WC gives 211 MAX phase Ti₂AlC a DOS near EF (about ±0.2 eV) of 0.334 states/eV per atom.
PBEsol gives AuCu₂In in P3̄m1, #164 (remark: doubtful) a DOS near EF (about ±0.2 eV) of 0.377 states/eV per atom and an average electron speed at the Fermi level of 7.298 10⁵ m/s.
AM05 gives omega-phase Ti a DOS near EF (about ±0.2 eV) of 0.951 states/eV per atom and an average electron speed at the Fermi level of 2.317 10⁵ m/s.
LDA gives TaMo in Cmmm, #65 (in the unit cell of WMo) a DOS near EF (about ±0.2 eV) of 0.559 states/eV per atom and an average electron speed at the Fermi level of 8.122 10⁵ m/s.
r2SCAN predicts that rhombohedral Sb in R3̄m, #166 (uniaxial [11̄00] strain of +1%) (remark: doubtful) has a DOS near EF (about ±0.2 eV) of 0.080 states/eV per atom.
PBEsol gives AgMo₃ in P4/mmm, #123 (remark: doubtful) a DOS near EF (about ±0.2 eV) of 0.926 states/eV per atom.
revPBE gives hcp Ag in P6₃/mmc, #194 a DOS near EF (about ±0.2 eV) of 0.289 states/eV per atom, an average electron speed at the Fermi level of 13.39 10⁵ m/s, a Drude ħω_p (rms average over x, y and z) of 8.922 eV, an ab-plane unscreened plasma frequency of 8.949 eV, a bare c-axis plasma frequency ωp,c of 8.866 eV and a directionally averaged resistivity–mean free path product of 8.738 10⁻¹⁶ Ω m². Experimentally, Ag (Fm-3m) has a plasma energy of 9.2 eV (optical constants), a plasma energy of 9.12 eV (Drude model) and a plasma energy of 9 eV (approximate, Drude plasma energy).
PBE predicts that CsCl-type NiGa has a DOS near EF (about ±0.2 eV) of 0.450 states/eV per atom, an average electron speed at the Fermi level of 7.063 10⁵ m/s, a G_VRH of 41.10 GPa, a polycrystalline Young's modulus (Hill) of 113.1 GPa, an elastic stiffness constant C11 of 170.9 GPa and an elastic stiffness constant C12 of 141.8 GPa.
LDA gives B2 RuGa in Pm3̄m, #221 a DOS near EF (about ±0.2 eV) of 0.845 states/eV per atom and an average electron speed at the Fermi level of 5.038 10⁵ m/s.
vdW-DF-cx gives TaMoW₂ in P4/mmm, #123 a DOS near EF (about ±0.2 eV) of 0.381 states/eV per atom.
PBEsol predicts that L11 PtCu in R-3m (+1% biaxial strain in the (0001) plane) (remark: doubtful) has a DOS near EF (about ±0.2 eV) of 0.445 states/eV per atom.
PBEsol+D3(BJ) gives Sr2N in R-3m a DOS near EF (about ±0.2 eV) of 0.321 states/eV per atom and an average electron speed at the Fermi level of 4.693 10⁵ m/s.
PBE gives Li in Im-3m (at 1 GPa) a DOS near EF (about ±0.2 eV) of 0.472 states/eV per atom, an average electron speed at the Fermi level of 8.349 10⁵ m/s, a Drude ħω_p (rms average over x, y and z) of 6.862 eV and a directionally averaged resistivity–mean free path product of 9.042 10⁻¹⁶ Ω m². As measured, Li (Im-3m) at ambient pressure has a plasma energy of 6.4 eV (by fitting optical data).
PBE gives MoSiAs in P4/nmm a DOS near EF (about ±0.2 eV) of 0.602 states/eV per atom, a G_VRH of 83.58 GPa, a polycrystalline Young's modulus (Hill) of 213.6 GPa, an elastic stiffness constant C11 of 233.6 GPa, an elastic stiffness constant C12 of 137.0 GPa and an elastic stiffness constant C13 of 107.1 GPa.
r²SCAN+SOC gives MoAl₂ in P6/mmm, #191 a DOS near EF (about ±0.2 eV) of 0.513 states/eV per atom, an average electron speed at the Fermi level of 3.981 10⁵ m/s, a G_VRH of 77.38 GPa, a polycrystalline Young's modulus (Hill) of 200.9 GPa, an elastic stiffness constant C11 of 265.0 GPa and an elastic stiffness constant C12 of 136.5 GPa.
WC gives HfAu2Al in Fm-3m a DOS near EF (about ±0.2 eV) of 0.308 states/eV per atom.
r2SCAN predicts that TiRhAl2 in P3m1 has a DOS near EF (about ±0.2 eV) of 0.919 states/eV per atom, an average electron speed at the Fermi level of 2.166 10⁵ m/s, a G_VRH of 61.39 GPa, a polycrystalline Young's modulus (Hill) of 158.7 GPa, an elastic stiffness constant C11 of 185.1 GPa and an elastic stiffness constant C12 of 66.97 GPa.
r2SCAN gives TiTa₃Al₂C₂ in P3m1, #156 (in the unit cell of TiW₃Al₂C₂) a DOS near EF (about ±0.2 eV) of 0.292 states/eV per atom.
AM05 gives CaCu5-type LaCu₅ in P6/mmm, #191 a DOS near EF (about ±0.2 eV) of 0.638 states/eV per atom.
LDA gives AuCu in P4/mmm (on the lattice of NiCu) a DOS near EF (about ±0.2 eV) of 0.184 states/eV per atom and an average electron speed at the Fermi level of 13.73 10⁵ m/s.
PBEsol predicts that rock-salt ScP in Fm-3m (at 4 GPa) has a DOS near EF (about ±0.2 eV) of 0.132 states/eV per atom, a Drude ħω_p (rms average over x, y and z) of 3.437 eV and a directionally averaged resistivity–mean free path product of 32.10 10⁻¹⁶ Ω m².
optB88-vdW predicts that CuMgPdSn in F4̄3m, #216 has a DOS near EF (about ±0.2 eV) of 0.255 states/eV per atom and an average electron speed at the Fermi level of 10.89 10⁵ m/s.
PBEsol predicts that NaSnSi in P4/nmm, #129 (in the unit cell of NaAlSi) has a DOS near EF (about ±0.2 eV) of 0.415 states/eV per atom, a Drude ħω_p (rms average over x, y and z) of 5.495 eV, an ab-plane unscreened plasma frequency of 6.100 eV, a bare c-axis plasma frequency ωp,c of 4.018 eV, a directionally averaged resistivity–mean free path product of 13.26 10⁻¹⁶ Ω m² and a (ρλ)_ab of 11.17 10⁻¹⁶ Ω m².
RPBE gives MAX-phase Ti₂CGe (uniaxially strained by +1.5% along [0001], zero transverse strain) a DOS near EF (about ±0.2 eV) of 0.435 states/eV per atom, a total energy per atom referenced to zero strain of 2.430 meV/atom and a σ_uniaxial (tensile > 0) of 3.892 GPa.
PBE gives CaCuO2 in P4/mmm (at 5 GPa) a DOS near EF (about ±0.2 eV) of 0.172 states/eV per atom and an average electron speed at the Fermi level of 6.759 10⁵ m/s.
r2SCAN predicts that ZrSi₂ in Fddd, #70 has a DOS near EF (about ±0.2 eV) of 0.308 states/eV per atom, a Drude ħω_p (rms average over x, y and z) of 5.558 eV and a directionally averaged resistivity–mean free path product of 12.99 10⁻¹⁶ Ω m².
r2SCAN predicts that fcc Cu (uniaxial [111] strain of +1%) has a DOS near EF (about ±0.2 eV) of 0.286 states/eV per atom, an average electron speed at the Fermi level of 11.41 10⁵ m/s, a Drude ħω_p (rms average over x, y and z) of 9.243 eV, an ab-plane unscreened plasma frequency of 9.251 eV, a bare c-axis plasma frequency ωp,c of 9.225 eV and a directionally averaged resistivity–mean free path product of 6.602 10⁻¹⁶ Ω m². Experimentally, unstrained Cu (Fm-3m) has a plasma energy of 8.9 eV, a plasma energy of 9.3 eV (bulk) and a plasma energy of 9 eV (approximate, Drude plasma energy).
PBE gives W₂MoN₃ in P6̄m2, #187 a DOS near EF (about ±0.2 eV) of 0.567 states/eV per atom.
PBEsol predicts that CoAuAl₂ in Fm3̄m, #225 (in the unit cell of CoCuAl₂) has a DOS near EF (about ±0.2 eV) of 0.521 states/eV per atom, an average electron speed at the Fermi level of 5.672 10⁵ m/s, a max. atomic spin moment ms of 0.000 μB, a Drude ħω_p (rms average over x, y and z) of 6.584 eV and a directionally averaged resistivity–mean free path product of 7.430 10⁻¹⁶ Ω m².
PBEsol predicts that AuSn₃ in Pm3̄m, #221 (remark: doubtful) has a DOS near EF (about ±0.2 eV) of 0.297 states/eV per atom and an average electron speed at the Fermi level of 11.10 10⁵ m/s.
PBE predicts that MoPt in Pmma has a DOS near EF (about ±0.2 eV) of 0.776 states/eV per atom and an average electron speed at the Fermi level of 3.572 10⁵ m/s.
PW91 gives anti-CdI2-type Ag₂F a DOS near EF (about ±0.2 eV) of 0.127 states/eV per atom.